{"compound": "AlBN2", "space_group": "R3m, #160", "method": "GLLB-SC", "calculated minimum direct band gap [eV]": 6.221}
{"compound": "calcite CaCO3", "method": "PBE+D3(BJ)", "calculated minimum direct band gap [eV]": 4.970}
{"compound": "alpha-GeTe", "space_group": "R3m, #160", "system": "-2% biaxial strain in the (0001) plane", "method": "GW (G₀W₀@PBE)", "remark": "doubtful: the gap is so narrow that the bands may be crossed or inverted", "calculated minimum direct band gap [eV]": 0.440}
{"compound": "Ca2PCl", "space_group": "R-3m", "method": "GGA-PBEsol", "calculated minimum direct band gap [eV]": 1.635}
{"compound": "indium copper oxide InCuO2", "space_group": "R-3m, #166", "system": "on the lattice of ScCuO2", "method": "GGA-PBEsol", "calculated minimum direct band gap [eV]": 1.139}
{"compound": "half-Heusler NiZrGe", "space_group": "F-43m, #216", "method": "MS2", "calculated minimum direct band gap [eV]": 1.077}
{"compound": "ordered Mg0.5Zn0.5O", "space_group": "P4/mmm, #123", "system": "+2.4% biaxial strain in the (001) plane", "measured": "Mg0.5Zn0.5O (alloy, P63mc): band gap = 4.5 eV (film)", "method": "PW91", "calculated minimum direct band gap [eV]": 2.431}
{"compound": "AlB3N4", "space_group": "P-43m, #215", "system": "+1.12% shear strain between [110] and [001]", "method": "HSE06 hybrid DFT", "calculated minimum direct band gap [eV]": 4.887}
{"compound": "ZnO", "space_group": "F-43m", "system": "-1% biaxial strain in the (001) plane", "measured": "unstrained ZnO (zinc blende, F-43m): band gap = 3.27 eV", "method": "GW (G₀W₀@PBE)", "calculated minimum direct band gap [eV]": 1.801}
{"compound": "zinc-blende AlAs", "system": "-3.6% uniaxial strain along [110]", "measured": "unstrained AlAs (F-43m): smallest direct gap = 2.9 eV (300 K)", "method": "GW (G₀W₀@PBEsol)", "calculated minimum direct band gap [eV]": 2.719}
{"compound": "rock-salt SrS", "space_group": "Fm-3m, #225", "measured": "smallest direct gap = 4.83 eV (NaCl type, single crystal, 2 K, direct gap at X point)", "method": "GGA-PBEsol", "calculated minimum direct band gap [eV]": 2.770}
{"compound": "lithium copper antimonide Li2CuSb", "space_group": "F-43m, #216", "system": "+2% uniaxial strain along [111], other dimensions held", "method": "PBE0", "calculated minimum direct band gap [eV]": 2.067}
{"compound": "NaNCO", "space_group": "R3m", "system": "at 8 GPa", "method": "GW (G₀W₀@PBE)", "calculated minimum direct band gap [eV]": 8.088}
{"compound": "MgGeO2", "space_group": "R-3m, #166", "method": "SCAN", "calculated minimum direct band gap [eV]": 1.860}
{"compound": "ordered Sn0.5Si0.5O2", "space_group": "I-4, #82", "system": "on the lattice of GeSiO4", "method": "GGA-PBE", "calculated minimum direct band gap [eV]": 3.693}
{"compound": "yttrium gallium nitride YGaN2", "space_group": "P-4m2, #115", "system": "on the lattice of InGaN2", "method": "HSE06 hybrid DFT", "calculated minimum direct band gap [eV]": 3.249}
{"compound": "sodium scandium selenide NaScSe2", "space_group": "R-3m, #166", "method": "GGA-PBEsol", "calculated minimum direct band gap [eV]": 1.882}
{"compound": "zircon (ZrSiO4)", "method": "GGA-PBEsol", "calculated minimum direct band gap [eV]": 4.954}
{"compound": "ScAlNAs", "space_group": "P3m1", "system": "on the lattice of GaAlNAs", "method": "PW91", "remark": "doubtful: the gap is so narrow that the bands may be crossed or inverted", "calculated minimum direct band gap [eV]": 0.806}
{"compound": "LiBaF3", "space_group": "Pm-3m", "system": "+2% uniaxial strain along [001]", "measured": "unstrained LiBaF3 (Pm-3m): band gap = 9.8 eV", "method": "HSE06@PBE", "calculated minimum direct band gap [eV]": 8.733}
{"compound": "calcium cadmium phosphide CaCd2P2", "space_group": "P-3m1, #164", "system": "+1.2% biaxial strain in the (0001) plane", "measured": "unstrained CaCd2P2 (P-3m1): band gap = 1.58 eV (powder, photoluminescence)", "method": "rSCAN", "calculated minimum direct band gap [eV]": 1.195}
{"compound": "LiPN2", "space_group": "I-42d", "method": "HSE06@PBE", "calculated minimum direct band gap [eV]": 5.967}
{"compound": "cubic K2SiF6", "space_group": "Fm-3m", "measured": "optical gap = 9.6 eV (powder, 7.3 K, exciton peak in synchrotron VUV luminescence excitation spectrum)", "method": "HSE06@PBE", "calculated minimum direct band gap [eV]": 9.799}
{"compound": "brucite (MgH2O2)", "system": "-1% uniaxial strain along [11-20]", "method": "GW (G₀W₀@PBE)", "calculated minimum direct band gap [eV]": 7.479}
{"compound": "thallium yttrium selenide TlYSe2", "space_group": "I4/mcm, #140", "method": "SCAN", "calculated minimum direct band gap [eV]": 1.796}
{"compound": "wurtzite CdSe", "space_group": "P6_3mc, #186", "system": "at 1.5 GPa", "measured": "CdSe (wurtzite, P63mc) at ambient pressure: band gap = 1.75 eV (300 K)", "method": "GLLB-SC", "calculated minimum direct band gap [eV]": 1.593}
{"compound": "sphalerite (ZnS)", "system": "at 4.5 GPa", "measured": "ZnS (zinc-blende, F-43m) at ambient pressure: band gap = 3.67 eV (298 K, direct, optical absorption)", "method": "r2SCAN+D3(BJ)", "calculated minimum direct band gap [eV]": 3.044}
{"compound": "BiAgCs2Cl6 double perovskite", "space_group": "Fm-3m, #225", "method": "rSCAN", "calculated minimum direct band gap [eV]": 3.151}
{"compound": "rock-salt RbF", "system": "at 1 GPa", "measured": "RbF (Fm-3m) at ambient pressure: band gap = 10.3 eV", "method": "GGA-PBEsol", "calculated minimum direct band gap [eV]": 5.901}
{"compound": "NaNGeO", "space_group": "R3m", "method": "r2SCAN meta-GGA", "calculated minimum direct band gap [eV]": 0.972}
{"compound": "hafnium platinum silicide HfPtSi", "space_group": "F-43m, #216", "system": "+0.75% biaxial strain in the (111) plane", "method": "rSCAN", "calculated minimum direct band gap [eV]": 2.403}
{"compound": "Al3N2P", "space_group": "Imm2, #44", "method": "r2SCAN meta-GGA", "remark": "doubtful: the gap is so narrow that the bands may be crossed or inverted", "calculated minimum direct band gap [eV]": 0.043}